CSe2 (Cmce, orthorhombic), 4 GPa
functional: rVV10
mean atomic volume: 22 Å3/atom

W3ReS8 (P-6m2)
functional: r²SCAN+D3(BJ)
mean atomic volume: 18 Å3/atom

AcRuCoO6 (P312, trigonal), -2% biaxial strain parallel to (10-10)
functional: PBEsol
mean atomic volume: 13 Å3/atom

Li2CaGe (Fm-3m, cubic)
functional: r2SCAN
mean atomic volume: 18 Å3/atom

UCuGe (P-6m2, hexagonal)
functional: PBEsol
mean atomic volume: 18 Å3/atom

V6WMn (Cmmm, orthorhombic)
functional: PET-OMat-S (machine-learned potential)
mean atomic volume: 13 Å3/atom

Zr3IrPdIn3 (P-6, hexagonal)
functional: SevenNet-l3i5 (machine-learned potential)
mean atomic volume: 21 Å3/atom

BaAu2 (P6/mmm, hexagonal)
functional: r2SCAN
mean atomic volume: 28 Å3/atom
lab value: volume = 27.44 Å³/atom (diffraction)